First-principles data

When Ge0.9Sn0.1 (alloy, Fd-3m) is measured, the smallest direct gap is 0.53 eV (film, 59 nm, 82 K, photovoltage spectroscopy). When ordered Ge$_{0.9}$Sn$_{0.1}$ (#82) ((001) in-plane biaxial strain of -1.6%) is calculated with HSE, the computed band gap is 0.7 eV.
We ran HSE on CdZn2Bi2 (P-3m1) and found that its computed band gap is 0.0 eV.
When ruthenium tetroxide (RuO$_{4}$) (#15) ((001) in-plane biaxial strain of -2%) is calculated with r2SCAN+D3(BJ), the computed band gap is 2.5 eV.
When PbHg2Zn2Se5 (R3m) is calculated with HSE, the computed band gap is 0.7 eV.
We ran HISS on ZnMg$_{3}$Cu$_{4}$Au (#42) and found that its computed band gap is 0.0 eV.
We ran HSE on WCdBa$_{2}$O$_{6}$ (#225) (at the lattice parameters of Ba$_{2}$ZnWO$_{6}$) and found that its computed band gap is 4.5 eV.
We ran revTPSS on copper sulfate (CuSO$_{4}$) (#82) (remark: doubtful: the cells may be in different spin or electronic states, so their differences needn't come from the stated change) and found that its computed band gap is 0.7 eV.
We ran GGA-PBEsol on beryllium diphosphide (BeP$_{2}$) (#14) (at p = 5 GPa) and found that its computed band gap is 0.8 eV.